DFT results

According to DFT-r2SCAN, ordered AgIn0.5Al0.5Te2 in I-4, No. 82 has a refractive index n⊥ for polarisation normal to c of 2.924 and a nc of 2.925.
According to DFT-r2SCAN, CaMgP2Se6 in R3 has a refractive index n⊥ for polarisation normal to c of 2.510 and a nc of 2.137.
According to DFT-r2SCAN, Na3ReO5 in P3_121, No. 152 has a refractive index n⊥ for polarisation normal to c of 1.728 and a nc of 1.741.
According to DFT-r2SCAN, BaAgGaF6 in P312, No. 149 has a refractive index n⊥ for polarisation normal to c of 1.504 and a nc of 1.473.
According to DFT-r2SCAN, InAlP2S8 in P222 has a refractive index for light polarized along the a axis of 1.981, a refractive index nb (E ∥ b) of 2.024 and a nc of 1.907.
According to DFT-r2SCAN, BiNb3(PO4)6 in R3 has a refractive index n⊥ for polarisation normal to c of 1.859 and a nc of 1.823.
According to DFT-r2SCAN, bulk Janus 2H-molybdenum sulfoselenide has a refractive index n⊥ for polarisation normal to c of 3.930 and a nc of 2.522.
At the DFT-r2SCAN level, SnTa(PO4)3 in R3c, No. 161 shows a refractive index n⊥ for polarisation normal to c of 1.696 and a nc of 1.674.
At the DFT-r2SCAN level, LuInO3 in P6_3cm, No. 185 shows a refractive index n⊥ for polarisation normal to c of 2.028 and a nc of 2.069.
According to r2SCAN and r2SCAN+rVV10, Al7Te10 in R32, No. 155 has a refractive index n⊥ for polarisation normal to c of 2.617 and a nc of 2.691.
At the DFT-r2SCAN level, Ba2Si5N8 in Pmn2_1, No. 31 shows a refractive index for light polarized along the a axis of 2.144, a refractive index nb (E ∥ b) of 2.156 and a nc of 2.138.
At the DFT-r2SCAN level, HP-bismuth sesquioxide shows a refractive index n⊥ for polarisation normal to c of 2.514 and a nc of 2.551. Experimentally, Bi2O3 (cubic) has a refractive index of 2.42 (at 589 nm). Experimentally, Bi2O3 (α (bismite), P21/c) has a refractive index of 2.42 (at 589 nm).
At the DFT-r2SCAN level, K2TiF6 in P63mc shows a refractive index n⊥ for polarisation normal to c of 1.486 and a nc of 1.470. As measured, K2TiF6 (P-3m1) has a refractive index of 1.475 (at 589 nm, in the basal plane, optical microscopy) and a refractive index of 1.456 (powder, at 589 nm, along c, grain immersion in white light).
At the r2SCAN and r2SCAN+rVV10 level, Ag2S3 in Fdd2 shows a refractive index for light polarized along the a axis of 2.978, a refractive index nb (E ∥ b) of 2.584 and a nc of 2.398.
At the DFT-r2SCAN level, BZBP in Pmn2_1, No. 31 shows a refractive index for light polarized along the a axis of 1.712, a refractive index nb (E ∥ b) of 1.697 and a nc of 1.677.
According to DFT-r2SCAN, gallium sesquitelluride in I4_1md, No. 109 has a refractive index n⊥ for polarisation normal to c of 2.727 and a nc of 2.612.